Simulation summary

Bi3 Cu1 Zr5(0001) (space group P6_3/mcm, #193) by r2SCAN+rVV10 -> work function 3.4 eV
antiperovskite Ca3BiN (space group Pm-3m, #221) by r2SCANh -> calculated least direct gap 1.19 eV, calculated band gap with spin-orbit coupling 0.80 eV, density 4.89 g/cm³, energy above competing phases -136 meV/atom
ordered Mg0.5Zn0.5TiO3 (space group R3, #146) by r2SCANh -> electronic permittivity 4.57, lowest optical vibration at Γ 153 cm⁻¹, highest vibration at Γ, with the longitudinal shift 809 cm⁻¹
Ba1 Ge1 O6 Te1 (space group P312, #149) by Boltzmann equation in r2SCAN -> share of the lattice thermal conductivity that is tunnelling between modes at 300 K by the Boltzmann equation in r2SCAN 2.19 %, ratio of the best direction's lattice thermal conductivity to the worst's at 300 K by the Boltzmann equation in r2SCAN 2.21, lattice thermal conductivity in its worst direction at 300 K by the Boltzmann equation in r2SCAN 4.52 W/(m K), mean width of the phonons, as a share of their frequency, at 300 K by the Boltzmann equation in r2SCAN 1.11 %, mean lattice thermal conductivity in r2SCAN at 300 K 8.18 W/(m K)
Zr2AlN MAX phase by DFT (r2SCAN) -> volume 16 Å³ per atom
In1 Se1 (space group P6_3mc, #186) by r2SCAN+rVV10 -> calculated band gap 0.8 eV; vs experiment: In1 Se1 (phase not stated): band gap = 1.27 eV (single crystal, n-type, long-wavelength photoresponse cut-off, photocurrent spectrum cut-off)
Ga1 S4 Sb1 (space group P2/m, #10) by r2SCAN+rVV10 -> lattice thermal conductivity in its best direction at 300 K by the Boltzmann equation in r2SCAN 8.51 W/(m K)
spinel Co3Se4 (space group Fd-3m, #227) by r2SCAN+rVV10 -> density 6.68 g/cm³, energy above competing phases -21 meV/atom, cohesive energy 4.03 eV/atom; vs experiment: density = 6.166 g/cm³ (bornhardtite, calculated from X-ray cell)
Mn6Co5Ge (space group Cmmm), (010) surface by DFT (r2SCAN) -> surface energy 2.0 J/m²
V12Ge3Sb (space group Pmmm) by DFT (PBEsol) -> magnetic moment 0.0 μB per atom
Ca1 Se4 Y3 (space group Cmmm, #65) by r2SCAN+rVV10 -> contrast of the reflectance between polarisations at 633 nm 8 points, redness a* less yellowness b* -42.4
O7 Sn2 Tb2 (space group Fd-3m, #227) by r2SCANh, of the electrons alone, at long wavelengths -> birefringence 0.000, refractive index 1.968
Fe1 O5 Sb1 Sr1 (space group P-1, #2) by r2SCAN+U -> bulk modulus 103 GPa
Ge1 O6 Si2 (space group C2/c, #15) by a photodiode's simulation (drift-diffusion, with HSE06's gap and AMSET on r2SCAN's bands) -> bandwidth-efficiency product 0.00 GHz, quantum efficiency at 248 nm 0.00 %
In2 Sc1 Te4 (space group R-3m, #166) by the bands' velocities (r2SCAN, with PBEsol's spin-orbit correction) -> plasma energy in r2SCAN, with any correction for spin-orbit coupling 2.28 eV
ordered Hg0.5Cd0.5O (space group C2/m, #12), temperature: 300 by hybrid DFT (HSE06) -> lattice thermal conductivity in its best direction at 300 K by the Boltzmann equation in HSE06 12.43 W/(m K), mean lattice thermal conductivity with one isotope of each element at 300 K by the Boltzmann equation in HSE06 9.04 W/(m K), share of the heat-carrying phonons' scattering that is by four-phonon collisions at 300 K by the Boltzmann equation in HSE06 9.5 %, free path beyond which half of the heat is carried at 300 K by the Boltzmann equation in HSE06 52.2 nm, lattice thermal conductivity along a at 300 K by the Boltzmann equation in HSE06 7.22 W/(m K), lattice thermal conductivity along b at 300 K by the Boltzmann equation in HSE06 7.22 W/(m K)
NdRhCu (space group Pnma), (101) surface by DFT (r2SCAN) -> work function 3.0 eV
Hg1 La1 Pd1 (space group P-62m, #189) by DFT (r2SCAN) -> magnetic moment 0.0 μB per atom
Zr5Bi (space group R32) by DFT (r2SCAN) -> redness a* less yellowness b* -1.6
ordered Ta0.5Nb0.5CuAl(010) (space group Amm2, #38) by DFT (r2SCAN) -> work function 4.5 eV
RhGe (space group Pnma) by isotropic Eliashberg theory in r2SCAN -> superconducting temperature by isotropic Eliashberg theory in r2SCAN 2.1 K; vs experiment: superconducting temperature = 0.96 K
Cl3 Mo1 (space group P6_3/mcm, #193) by r2SCAN+U+rVV10 -> shear modulus 6 GPa, Young's modulus 15 GPa
Ga2(C8H22N2)(PO4)2F2 (space group P-1, #2), non-spin-polarized by r2SCAN+D4 -> density 1.99 g/cm³
La1 O4 Y1 (space group P2_1/m, #11), temperature: 300 by DFT (r2SCAN) -> lattice thermal conductivity in its best direction at 300 K by the Boltzmann equation in r2SCAN 7.97 W/(m K), mean lattice thermal conductivity with one isotope of each element at 300 K by the Boltzmann equation in r2SCAN 6.73 W/(m K), share of the heat-carrying phonons' scattering that is by four-phonon collisions at 300 K by the Boltzmann equation in r2SCAN 4.5 %, free path beyond which half of the heat is carried at 300 K by the Boltzmann equation in r2SCAN 35.2 nm, lattice thermal conductivity along a at 300 K by the Boltzmann equation in r2SCAN 6.71 W/(m K), lattice thermal conductivity along b at 300 K by the Boltzmann equation in r2SCAN 7.97 W/(m K)
ordered MgSe0.2S0.8 (space group I4/mmm, #139) by r2SCAN+rVV10 -> lattice thermal conductivity in its best direction at 300 K by the Boltzmann equation in r2SCAN 9.73 W/(m K)
La1 Pd5(11-20) (space group P6/mmm, #191) by DFT (PBEsol) -> surface energy 1.5 J/m²
As1 K1 O6 Te1 (space group P312, #149) by hybrid DFT (HSE06) -> calculated least direct gap 5.25 eV, density 4.25 g/cm³, energy above competing phases -74 meV/atom
Li5Cu2Ni3O10 (space group P-1) by DFT (r2SCAN) -> formation energy -1.4 eV per atom
MgZn3Te4 (space group I-42m) by HSE06 with independent particles -> electronic permittivity by independent particles on HSE06's bands 6.45, absorption coefficient at 248 nm on HSE06's bands 79.31 per μm
Bi1 Fe2 O1 (space group I4_1/amd, #141) by r2SCAN, from the optical spectrum -> plasma energy of the free electrons 2.49 eV
YMoO3 (space group Pnma) by Boltzmann equation in r2SCAN+U -> share of the lattice thermal conductivity that is tunnelling between modes at 300 K by the Boltzmann equation in r2SCAN+U 29.49 %, mean width of the phonons, as a share of their frequency, in r2SCAN+U at 300 K 6.5 %
hafnon (HfSiO4) by PBE0 (remark: without LO-TO splitting) -> highest zone-center phonon 1030 cm⁻¹; vs experiment: highest zone-centre phonon = 1022 cm⁻¹ (powder, Raman spectroscopy)